Calculated properties

wurtzite InAs (P63mc) was studied in r2SCAN meta-GGA, where its elastic tensor component C44 equals 23.20 GPa, its νH equals 0.288, its empirical Vickers hardness estimate equals 4.293 GPa, its longitudinal wave velocity of the polycrystalline aggregate equals 4.158 km/s, its speed of sound (shear waves, polycrystal) equals 2.268 km/s and its Debye temperature (elastic) equals 246.6 K. Experimentally, InAs (F-43m) has a Poisson's ratio of 0.3, a Knoop hardness of 4.22 GPa, a longitudinal speed of sound of 4.28 km/s, a transverse speed of sound of 2.35 km/s and a Debye temperature of 249 K (bulk value).